## TiNbC₂ in I4₁/amd
PBEsol results
atomic volume: 10.5 A^3/atom

## cubic BaF2 in Fm-3m, -1.2% uniaxial strain along [001]
vdW-DF results
atomic volume: 20.3 A^3/atom
measured: unstrained BaF2 (Fm-3m): volume = 19.86 Å³/atom (diffraction)